At the EAM (force field) level, Ag₃Ta (Pm-3m, #221) (+1.5% [111] uniaxial strain) shows a strain energy per atom of 1.857 meV per atom and a stress along the uniaxial loading direction (positive for tension) of 2.275 GPa. At the DFT (LDA) level, BiGaSe2Te (P3m1) shows a volume per atom of 26 Å3/atom. According to PET-OMat-S (machine-learned potential), Zr2NiAuIn (Cmmm) has a volume per atom of 19 Å3/atom. According to PBE+D3, MgZn4S5 (R3m) (remark: doubtful: it includes the strain energy of another functional's geometry) has a formation enthalpy of -1.0 eV per atom. At the DFT-PBE level, Pd₂NdAs₂ (I4/mmm, #139) shows a density of states N(E) averaged over approximately EF ± 0.2 eV of 1.007 states/eV per atom, a spin polarization near EF of 61.56 % and a max. atomic spin moment ms of 3.111 μB. At the DFT (r2SCAN) level, a sheet of WMo3SSe7 (+1% biaxial strain in its plane) (remark: doubtful) shows a hole conductivity effective mass (directional harmonic mean) of 0.528 m0. According to DFT (r2SCAN), CoSBr (Pmmn, #59) has a max. atomic spin moment ms of 0.000 μB. According to DFT (r2SCAN), Nb4S5Se3 (P3m1) (+1% biaxial strain in the (0001) plane) (remark: doubtful) has a density of states N(E) averaged over approximately EF ± 0.4 eV of 0.681 states/eV per atom. According to SevenNet-0 (machine-learned potential), MoSnLi₂O₆ (R-3, #148) has a bulk elastic modulus of 121 GPa. According to hybrid DFT (HSE06), GeScSb₃S₇ (P3m1, #156) has a calculated band gap of 1.0 eV. According to MACE-MPA-0 (machine-learned potential), SnZrSrBaO₆ (P4₂/mmc, #131) has a Voigt–Reuss–Hill shear modulus of 83.71 GPa, a polycrystalline Young's modulus (Hill) of 209.8 GPa, a highest Gamma-point phonon wavenumber of the calculated cell of 751.2 cm-1, an energy per atom referenced to the F-43m atomic arrangement of 18.36 meV per atom, a ν_VRH of 0.253 and a vL (polycrystal) of 6.493 km s⁻¹. According to HSE06@PBE, NbTaAgLiO₆ (R3, #146) (+2% [1-100] uniaxial strain) has a calculated Eg (direct) of 4.079 eV. At the SevenNet-l3i5 (machine-learned potential) level, a nanosheet of CdO (in-plane εxx = εyy = -1.2%) shows a highest Gamma-point phonon wavenumber of the calculated cell of 474.2 cm-1, a strain energy per atom of 2.589 meV per atom and a mean in-plane 2D stress (positive = tensile) of -0.716 N/m. At the PW91 level, AlGaO₃ (Cm, #8) shows a calculated Eg (direct) of 3.372 eV. Experimentally, AlGaO3 (alloy, R-3c) has a band gap of 6.45 eV (film, XPS energy-loss onset). At the PBE+SOC level, Sn₂CGe (R3m, #160) (remark: doubtful: it includes the strain energy of another functional's geometry) shows a formation enthalpy of 0.7 eV per atom. According to CHGNet 0.3.0 (machine-learned potential), MgLi (P-6m2, #187) ((10-10) plane strained biaxially by +1.5%, remaining dimensions unchanged) has a strain energy per atom of 1.399 meV per atom and an average in-plane normal stress (+ tensile, − compressive) of 0.716 GPa.